First-principles data

When GdScO3 (Pnma) is measured, the volume is 12.47 Å³/atom (diffraction). Within r²SCAN+rVV10, GdScO$_3$ (gadolinium scandate) (Pnma) is found to have a volume of 12 Å³/atom.
Within DFT (r2SCAN), ZrY$_6$O$_{12}$ (R-3) is found to have a volume of 14 Å³/atom.
PtSbTe (Pbca) was studied in r²SCAN+rVV10, where its volume equals 24 Å³/atom.
NbZrY$_5$O$_{12}$ (P1) was studied in DFT (r2SCAN), where its volume equals 13 Å³/atom.
In$_3$Te (Imma) was studied in r²SCAN+rVV10, where its volume equals 28 Å³/atom.
Al$_6$Co$_5$ (P-3m1) was studied in DFT (r2SCAN), where its volume equals 12 Å³/atom.
PbCl2-type barium bromochloride (Pnma) was studied in r²SCAN+rVV10, where its volume equals 32 Å³/atom.
Within DFT (r2SCAN), Os$_2$Y$_5$O$_{12}$ (C2/m) is found to have a volume of 13 Å³/atom.
Be$_4$MoHf (F-43m) was studied in DFT (r2SCAN), where its volume equals 12 Å³/atom.
Cd$_3$Se$_2$S (Cc) was studied in hybrid DFT (HSE06), where its volume equals 28 Å³/atom.
Within r²SCAN+rVV10, CrPSe$_3$ (C2/m) is found to have a volume of 22 Å³/atom.
When Al2Sr3Si2 (Immm) is measured, the volume is 26.64 Å³/atom (diffraction). Al$_2$Sr$_3$Si$_2$ (Immm) was studied in DFT (r2SCAN), where its volume equals 28 Å³/atom.
BeHgS$_2$ (I-42d) was studied in hybrid DFT (HSE06), where its volume equals 19 Å³/atom.
TaIrTe$_4$ (tantalum iridium telluride) (Pmn2$_1$) was studied in optB88-vdW, where its volume equals 27 Å³/atom.
Within DFT-PBEsol, Bi$_4$Pt$_3$Te$_2$ (P31m) is found to have a volume of 26 Å³/atom.
Within DFT (r2SCAN), ZnDyPO (R-3m) is found to have a volume of 16 Å³/atom.
defect chalcopyrite mercury gallium selenide was studied in DFT (r2SCAN), where its volume equals 26 Å³/atom.
In the lab, ScVO4 (I41/amd) shows a volume of 11.79 Å³/atom (296 K, diffraction). Within r²SCAN+U, zircon scandium vanadate is found to have a volume of 12 Å³/atom.
Within DFT (r2SCAN), Ga$_6$Fe$_6$Sm (Immm) is found to have a volume of 14 Å³/atom.
In experiments on NaSrFeF6 (P212121), the volume is 14.51 Å³/atom (diffraction). NaSrFeF6 (P212121) was studied in r²SCAN+U, where its volume equals 14 Å³/atom.
Within DFT (r2SCAN), Ni$_{15}$FeSb$_4$ (P2$_1$/m) is found to have a volume of 12 Å³/atom.
Measurements on BaLa2ZnO5 (I4/mcm) find a volume of 15.38 Å³/atom (diffraction). BaLa2ZnO5 (Pnma) was studied in DFT (r2SCAN), where its volume equals 16 Å³/atom.
Within r²SCAN+rVV10, Ag$_2$Mg$_3$Sr (P6/mmm) is found to have a volume of 24 Å³/atom.
Sc16Cu32Ga15As (Im-3m) was studied in DFT-PBEsol, where its volume equals 14 Å³/atom.